formula, symmetry, case, theory, remark, result, observed
Y4Te3, No. 166, -, optB88-vdW, -, calculated E_gap 0.00 eV, -
SnTiSr2O6, No. 87, +1% [001] uniaxial strain, rigid-ion Morse (force field), doubtful, "energy relative to the unstrained structure 0.759 meV atom⁻¹; σ (uniaxial, tension positive) 1.851 GPa", -
Zn2CdMgTe4, No. 6, -, PBE, -, mass per unit volume 4.997 g cm⁻³; mean distance to the closest neighbouring atom 2.714 Å; lattice parameter along the a axis 6.362 Å; b lattice parameter 4.493 Å; unit-cell edge length c 9.044 Å; β angle of the conventional unit cell 90.03 degrees, -
RuNiGe4, R-3m, -1% uniaxial strain along [11-20], PET-MAD-S 1.6 (machine-learned potential), -, "energy relative to the unstrained structure 0.258 meV atom⁻¹; σ (uniaxial, tension positive) -0.518 GPa", -
AgVTe2, R-3m, on the lattice of AgSbTe2, PBEsol, -, DOS within ~0.2 eV of EF 1.128 states/eV per atom; mean magnitude of the group velocity on the Fermi surface 1.527 10⁵ m/s; spin polarization P close to the Fermi level 85.04 %; maximum spin magnetic moment on a single atom 2.224 μ_B; free-carrier plasma energy averaged over all directions 2.106 eV; free-carrier plasma energy in the ab plane 2.234 eV, -
TaSiCSn, No. 25, pressurized to 10 GPa, PBE, -, lattice parameter along the a axis 2.930 Å; b lattice parameter 2.975 Å; unit-cell edge length c 7.281 Å; mass per unit volume 8.891 g cm⁻³; mean distance to the closest neighbouring atom 2.113 Å; shortest bond length from Ta to its first coordination sphere 2.649 Å, -
barium sulphite, No. 11, -, PBEsol, without LO-TO splitting, highest-frequency Γ mode without LO–TO splitting 929 1/cm, -
zinc monoselenide, -, under biaxial strain of +1% in the (111) plane, PBE0, -, calculated E_gap 2.55 eV, unstrained ZnSe (F-43m): band gap 2.6 eV (300 K)
gallium(III) antimonide, No. 123, -, PBE, without LO-TO splitting, highest-frequency Γ mode without LO–TO splitting 92 1/cm, "GaSb (F-43m): highest zone-centre phonon 226 cm⁻¹ (by Raman scattering, on a bulk sample)"
B3Al3N5P, No. 156, -, PBE, -, ΔHf -0.81 eV per atom, -
Al2InP3, No. 36, -, HSE06@PBE, -, calculated E_gap 2.52 eV, -
alpha-quartz SiO2, P3121, -2% biaxial strain in the (0001) plane, HSE06@PBE, -, calculated lowest direct bandgap 7.912 eV, "unstrained SiO2 (P42/mnm): optical gap 8.75 eV (single crystal, 290 K, optical absorption threshold)"
NbInS3, -, sheet, PBE, doubtful, DOS within ~0.2 eV of EF 0.368 states/eV per atom, -
BiSbTe3, -, "sheet, +0.75% in-plane uniaxial strain perpendicular to the shortest lattice vector", TPSS, -, calculated E_gap 0.87 eV, -
Fe2SrP2, No. 139, -, PBE, -, DOS within ~0.2 eV of EF 0.487 states/eV per atom, -
cubic BaZrO3, Pm-3m, -2.4% uniaxial strain along [110], r2SCAN, -, atomic volume 14.8 Å3/atom, unstrained BaZrO3 (Pm-3m): volume 14.73 Å³/atom (diffraction)
Ta3Si4C5Ge2, Cm, -, PBE, -, ΔHf 0.18 eV per atom, -
Cd3SeTe2, No. 156, -1% [0001] uniaxial strain, PBEsol, -, calculated lowest direct bandgap 0.223 eV, -
CrNbN2, No. 25, +2.4% [001] uniaxial strain, PBEsol, -, longest center-to-vertex distance in the N coordination polyhedron 2.178 Å; mean ε_trans -0.452 %, -
ditantalum pentoxide, No. 65, under biaxial strain of -1.5% in the (001) plane, AM05, -, calculated lowest direct bandgap 2.696 eV, "unstrained Ta2O5 (Amm2): band gap 4.0 eV (powder, diffuse reflectance)"
VTl2LiF6, No. 15, -, r2SCAN, -, magnetic moment per atom 0.00 Bohr magnetons per atom, -
GaAlAsSb, R3m, -, PET-OMat-S (machine-learned potential), -, ΔHf -0.22 eV per atom, -
A-lanthanum sesquioxide, -, under biaxial strain of -2.4% in the (0001) plane, PET-OMat-S+D3(BJ) (machine-learned potential), without LO-TO splitting, highest-frequency Γ mode without LO–TO splitting 443 1/cm, "unstrained La2O3 (P-3m1): highest zone-centre phonon 408 cm⁻¹ (single crystal, Raman spectroscopy)"
SnIn2ZnO6, No. 187, pressurized to 10 GPa, HSE06, -, calculated lowest direct bandgap 0.330 eV, -
SnSSe, -, "sheet, in the MoSSe lattice", WC, doubtful, electron work function 5.20 eV, -
Ru2GeO, No. 187, -, r²SCAN+rVV10, doubtful: it includes the strain energy of another functional's geometry, ΔHf -0.04 eV per atom, -
Ga2B2N3As, No. 25, pressurized to 8 GPa, rev-vdW-DF2, -, longest center-to-vertex distance in the N coordination polyhedron 1.785 Å; volume change -14.64 %, -
Mg3Lu, No. 221, -, PBE, -, elastic modulus C44 39.01 GPa; Poisson's ratio (Hill) 0.336, -
HfMoCN, Pm, -, PBEsol, -, atomic volume 11.7 Å3/atom, -
In2RuFeO6, R3, on the lattice of Bi2RuFeO6, WC, doubtful, maximum spin magnetic moment on a single atom 3.566 μ_B, -
scandium orthoaluminate, No. 167, pressurized to 15 GPa, PBEsol, -, atomic volume 8.8 Å3/atom, "ScAlO3 (Pnma) at ambient pressure: volume 9.30 Å³/atom (293 K, diffraction)"
AlV4Se8, No. 216, in the V4AlS8 lattice, WC, -, magnetic moment per atom 0.00 Bohr magnetons per atom, -